Simulation summary

Within WC, Ca3BiCl3 in Pm-3m is found to have a hole eff. mass (directional harmonic avg.) of 0.313 m0.
Within DFT (LDA), In3I2Br in P-6m2 is found to have a V/N of 36.0 Å³ per atom.
Within DFT (LDA), YAl₃N₄ in P3m1, trigonal is found to have a calculated E_g (direct) of 2.524 eV.
Ag₃Cu₃Bi₂ in Pmm2, orthorhombic (+3% biaxial strain in the (001) plane) was studied in vdW-DF-cx, where its V/N equals 18.4 Å³ per atom.
Within GFN1-xTB (tight binding), WMo₃S₈ in Cm, monoclinic (+2% uniaxial strain along [010], other dimensions held) (remark: doubtful: it relaxed to a cell whose proportions differ from the given one's by over 8%) is found to have an E(ε) − E(0) of 3.489 meV atom⁻¹ and an axial stress under uniaxial loading (tensile positive) of 3.107 GPa.
Within DFT (PBEsol), IrRu₃ in Cmmm, orthorhombic (at 4 GPa) is found to have a magnetic moment of 0.47 μB per atom.
Zr2NbN3 in I4/mmm (+1.5% uniaxial strain along [001]) was studied in SevenNet-0 (machine-learned potential), where its V/N equals 12.1 Å³ per atom.
In2TeS in R-3m was studied in PET-OMat-S (machine-learned potential), where its Voigt–Reuss–Hill shear modulus equals 12.74 GPa, its Young's modulus E in the Hill approximation equals 35.03 GPa, its elastic stiffness coefficient c11 equals 68.77 GPa, its elastic stiffness coefficient c12 equals 42.49 GPa, its elastic stiffness coefficient c13 equals 37.00 GPa and its elastic stiffness coefficient c33 equals 54.31 GPa.
As measured, BaH2 (Pnma) has a volume of 18.54 Å³/atom (diffraction). orthorhombic BaH₂ was studied in DFT (PBEsol), where its V/N equals 17.8 Å³ per atom.
SnReS₃Se in P3m1, trigonal was studied in hybrid DFT (HSE06), where its max. atomic spin moment m_s equals 2.042 μ_B.
ZnHgH₃F in Amm2, orthorhombic was studied in hybrid DFT (HSE06), where its calculated energy gap equals 2.46 eV.
antifluorite Li₂Te was studied in PBEsol+D3(BJ), where its calculated energy gap equals 2.62 eV.